Crystal; Symmetry; Case; measured; Functional; Remark; Result
Au2ZnSiSe2S2; C2; on the lattice of Ag2ZnSiSe2S2; -; DFT (r2SCAN); doubtful: this method may have relaxed the cell to another structure than the given one; calculated direct gap Eg,dir 1.970 eV
hexagonal Mg3BN3; -; at 4 GPa; -; SCAN0; -; calculated direct gap Eg,dir 3.554 eV
rhombohedral La2 O6 Sn1 Sr1; R-3, rhombohedral; -3% uniaxial strain along [11-20]; -; DFT (r2SCAN); -; calculated direct gap Eg,dir 4.978 eV
monoclinic Cs2 I4 In1 Li1; P2/m, monoclinic; -; -; mBEEF; doubtful: it relaxed to a cell whose proportions differ from the given one's by over 8%; calculated direct gap Eg,dir 3.291 eV
monoclinic Li2 O4 Rb2 Th1; C2/m, monoclinic; +0.75% biaxial strain in the (010) plane; -; DSH; -; calculated direct gap Eg,dir 6.901 eV
cubic Ag1 Al1 Cs2 F6; Fm-3m, cubic; -; -; hybrid DFT (HSE06); -; calculated direct gap Eg,dir 5.645 eV
Ta2O5; Pmmn; on the lattice of V2O5; unstrained Ta2O5 (Amm2): band gap 4.0 eV (powder, diffuse reflectance); HSE06+D3(BJ); -; calculated direct gap Eg,dir 4.210 eV
orthorhombic At1 Cl2 Li3; Imm2, orthorhombic; -2.4% biaxial strain in the (001) plane; -; HISS; -; calculated direct gap Eg,dir 4.426 eV
MgZn3SeTe3; R3m; -; -; PBEsol+D3(BJ); -; calculated direct gap Eg,dir 1.253 eV
MgHg3Se4; I-42m; -; -; r2SCANh+SOC; -; calculated direct gap Eg,dir 0.682 eV
monoclinic ordered MgBr0.5I1.5; Pm, monoclinic; +3% uniaxial strain along [010], other dimensions held; -; HSE06+D3; -; "calculated direct gap Eg,dir 4.486 eV; elastic strain energy 4.078 meV atom⁻¹; uniaxial stress (tension positive) 1.286 GPa"
orthorhombic Al2 In1 N1 P2; Imm2, orthorhombic; -; -; HISS+SOC; -; calculated direct gap Eg,dir 2.218 eV